Computed values

| Compound | Space group | Case | Method | Remark | Calculated band gap Eg [eV] | experiment |
|---|---|---|---|---|---|---|
| Ba3HfZrTiO9 | P3m1 | +1% biaxial strain in the (0001) plane | M06-SX | - | 4.6 | - |
| monoclinic KSeAsS | Cc, No. 9 | - | GW (G₀W₀@r2SCAN) | - | 2.8 | - |
| trigonal Zr3S4Te2 | P-3m1, No. 164 | at 1.5 gigapascals | HSE06 | - | 0.0 | - |
| Pt5Cd | Cmmm | - | r2SCAN+rVV10 | - | 0.0 | - |
| hexagonal Zr3Co2In3 intermetallic | P-62m, No. 189 | - | v2-sregTM | - | 0.0 | - |
| tetragonal AgBS2 | I-42d, No. 122 | - | r2SCANh | - | 3.0 | - |
| orthorhombic YBO2S | Cmc2_1, No. 36 | - | evGW0@r2SCAN | - | 5.4 | - |
| orthorhombic La3SbAs2 | Immm, No. 71 | - | HSE06 | - | 0.0 | - |
| tetragonal ZrNbCO | P4/mmm, No. 123 | same cell size and shape as ZrNbCN | PBEsol | - | 0.0 | - |
| Cs3RbAu2P2 | Pm | -1.5% biaxial strain in the (001) plane | r2SCAN0 | - | 2.1 | - |
| cubic Rb3SeO4H | P-43m, No. 215 | same cell size and shape as Cs3SeO4H | SG4 | - | 2.5 | - |
| WRh4 | I4/m | on the lattice of CrRh4 | r2SCAN | - | 0.0 | - |
| monoclinic ordered Ge0.25Sn0.125Si0.625 | Cm, No. 8 | - | HSE06 | - | 0.6 | - |
| rhombohedral LaFeO3 | - | +2.4% (0001) biaxial strain | LDA | - | 0.0 | - |
| trigonal Sr3SSe2 | P-3m1, No. 164 | - | HSE06 | - | 3.2 | - |
| ScGaN2 | P2/m | +2.4% biaxial strain in the (100) plane | TASK | - | 2.1 | - |
| orthorhombic strontium oxide (SrO3) | Aea2, No. 41 | at 15 gigapascals | PBEsol | - | 2.5 | - |
| TiSiC2 | P-4m2 | at 1.5 GPa | WC | - | 0.4 | - |
| ramsdellite TiO2 | - | (100)-plane biaxial strain: +2.4%, cell clamped out of plane | PBEsol | - | 2.5 | unstrained TiO2 (anatase, I41/amd): band gap 3.26 eV |
| Be3ZnSeTe3 | Pm | +1% biaxial strain in the (100) plane | HSE06 | - | 2.3 | - |
| hexagonal SrAg2Al3 intermetallic | P6/mmm, No. 191 | - | WC | - | 0.0 | - |
| SnBiTe3 | R-3 | - | r2SCAN+D3(BJ)-ATM | - | 0.5 | - |
| cinnabar (HgS) | P3221 | -4.5% biaxial strain in the (10-10) plane | r2SCAN+D3(BJ) | doubtful: two programs disagree under rev-vdW-DF2 | 1.4 | unstrained HgS (P3221): band gap 2.0 eV |
| monoclinic BaRu2S4O2 | C2, No. 5 | same cell size and shape as CaRu2S4O2 | HSE06 | - | 0.0 | - |